## CrNb2CN2 (#71), under biaxial strain of +3% in the (010) plane
hybrid DFT (HSE06) results
atomic volume: 10.7 Å^3/atom

## ordered GaP0.5Sb0.5 (#160), under biaxial strain of -2.4% in the (0001) plane
revPBE0+SOC results
atomic volume: 23.8 Å^3/atom

## chalcostibite CuSbS2 (#62), uniaxial [001] strain of -1%
DFT (r2SCAN) results
atomic volume: 20.9 Å^3/atom
experimental value: unstrained CuSbS2 (Pnma): volume = 20.69 Å³/atom (diffraction)

## SrNiSn2Ge (#107)
DFT (PBEsol) results
atomic volume: 22.1 Å^3/atom